Simulation summary

Within MACE-MPA-0 (machine-learned potential), CaAuZn2 in P2_1/m, #11 is found to have a volume per atom of 20.0 Å³/atom. The (100) surface of MgZr in P4/nmm (9.2 Å film) was studied in r2SCAN meta-GGA, where its surface energy equals 1.48 J/m2. Within MGGAC, P substituting for O (P(O)) (5-fold site) in palmierite-type Sr3V2O8 (1 out of 32) is found to have a net μ_spin per cell of 1.014 μ_B and a highest spin moment of any atom of 0.360 μ_B. ZrTiTe3 in P-1, #2 was studied in r2SCAN+SOC, where its DOS within ~0.4 eV of EF equals 0.634 states/eV per atom. Within HSE06 hybrid DFT, Mn2ZnGa in Fm-3m, #225 is found to have a DOS within ~0.2 eV of EF of 0.298 states/eV per atom, a spin polarization P close to the Fermi level of -39.21 % and a highest spin moment of any atom of 4.060 μ_B. Pd substituting for Al (Pd(Al)) in RuAl2 in I4/mmm, #139 (5.56% Pd substitution) was studied in r2SCAN meta-GGA, where its lattice parameter a equals 3.085 Å, its unit-cell edge length c equals 8.718 Å, its average of the 14 shortest interatomic distances from the doping site equals 2.825 Å and its change in cell volume per atom equals 0.879 %. Within HSE06 hybrid DFT, Ti2TaGe in P4/mmm is found to have a calculated band-gap energy of 0.00 eV. Within r2SCAN+rVV10, a neutral In vacancy defect (Vac(In)) in InCoSb in F-43m, #216 (24-atom supercell) is found to have a DOS within ~0.4 eV of EF of 0.762 states/eV per atom. MgPt2In in I4/mmm, #139 was studied in OFR2, where its DOS within ~0.4 eV of EF equals 0.301 states/eV per atom. Within r2SCAN meta-GGA, Mg5TiIr6 in Immm, #71 is found to have a DOS within ~0.4 eV of EF of 0.475 states/eV per atom. Within HSEsol, Ni substituting for In (6-fold site) in Pd2In3 in P-3m1 (1 in 18) is found to have a DOS within ~0.4 eV of EF of 0.293 states/eV per atom. Sc3Pd2In3 in P-62m, #189 was studied in r2SCAN+rVV10, where its DOS within ~0.4 eV of EF equals 0.544 states/eV per atom. Within HSE06 hybrid DFT, a slab cut parallel to the (11-20) plane of MgTi3O6 (~8 Å thick, indexed on the ordered crystal's axes, outermost O replaced by C) is found to have a valence band maximum below the vacuum level of 5.33 eV. In the lab, undoped RbZn2BO3Cl2 (R32) shows an optical gap of 6.25 eV (UV absorption edge). Cd substituting for Zn (Cd(Zn)) in RbZn2BO3Cl2 in R32, #155 (25% Cd substitution) was studied in SCAN+rVV10, where its calculated widest gap in the density of states around EF equals 3.440 eV and its calculated E_gap (HOMO-LUMO) equals 3.440 eV. Within DFT (PBEsol), a neutral Pt vacancy defect (Vac(Pt)) (14-fold site) in Ti5Pt3 in P-4m2, #115 (Pt-rich case, periodic cell with 32 atoms) is found to have an E_form of 3.91 eV. The neutral Ti self-interstitial (Ti(i)) in ordered Hf0.25Ti0.75O2 in Cm, #8 (relative to the pure elements, supercell of 36 atoms) was studied in r2SCAN+rVV10, where its E_form equals -0.22 eV. Within DFT (PBEsol), Na2Nb2Se3S in P3m1, #156 is found to have a C13 of 36.16 GPa, a C33 of 120.6 GPa, a C44 of 37.99 GPa, a VRH Poisson's ratio of 0.238, an aggregate compressional wave velocity VP of 4.933 km s⁻¹ and a vt (polycrystal) of 2.891 km s⁻¹. Within HSE06 hybrid DFT, a (110) slab of Ni3Ga2Al in P4/mmm, #123 (d_slab = 8.1 Å) (remark: doubtful) is found to have a work function of 4.77 eV. Within r2SCAN meta-GGA, CrB4 in Pnnm is found to have a ΘD (elastic) of 1353 K. YAu3Ga2 in C2/m was studied in MACE-MPA-0 (machine-learned potential), where its lowest zone-center optical phonon frequency (negative if imaginary) equals 36.88 cm⁻¹. A (001) slab of Y4PdNi in C2/c, #15 (d_slab = 7.7 Å) was studied in HSE06 hybrid DFT (remark: doubtful: it includes the strain energy of another functional's geometry), where its surface energy equals 1.03 J/m2. MgHgZn2Te3Se in Cm, #8 was studied in GW (G₀W₀@r2SCAN), where its calculated band-gap energy equals 1.94 eV. Within r2SCAN meta-GGA, Mn substituting for Re (Mn(Re)) in a sheet of ReOF2 (1 out of 8) is found to have a lattice parameter a of 3.700 Å, a b of 5.466 Å, a thickness between the outermost atoms of 4.615 Å, an average of the 4 shortest interatomic distances from the doping site of 1.845 Å and a per-atom area change ΔA/A0 of -0.501 %. Within DFT (PBEsol), Al substituting for Fe (Al(Fe)) in Heusler FeCo2Ge (1 out of 8) is found to have a substitution energy of -0.85 eV. Within r2SCAN+D3(BJ), Po substituting for Te (Po(Te)) (next to 4 Ag and 2 Sb) in Ag3SbTe4 in C2/m, #12 (1 out of 12) is found to have a DOS within ~0.4 eV of EF of 0.414 states/eV per atom. Li3PO4 in I-42m was studied in MACE-MPA-0 (machine-learned potential), where its bulk elastic modulus equals 69 GPa. Within rVV10, PdPtGe in I-4m2, #119 is found to have a DOS within ~0.2 eV of EF of 0.284 states/eV per atom and a ⟨vF⟩ of 9.534 10⁵ m/s. Within DFT (PBEsol), a neutral Al vacancy defect (Vac(Al)) in MoPd6Al in P4/mmm, #123 (relative to the pure elements, supercell of 32 atoms) is found to have an E_form of 2.90 eV. Within DFT (PBEsol), PtPd3As in C2/m is found to have a formation energy from the elements of -0.26 eV atom⁻¹. A neutral C vacancy defect (Vac(C)) (site 4 of 4) in Hf5Ta2C7 in C2/m, #12 (42-atom supercell) was studied in r2SCAN meta-GGA, where its DOS within ~0.4 eV of EF equals 0.212 states/eV per atom. A (010) slab of ordered W0.6Mo0.4 in Fmmm, #69 (d_slab = 4.5 Å) was studied in r2SCAN meta-GGA, where its surface energy equals 3.16 J/m2. Within mBEEF, a (11-20) slab of VMo2CrN4 in P-6m2, #187 (d_slab = 5.5 Å) is found to have a DOS within ~0.2 eV of EF of 0.576 states/eV per atom.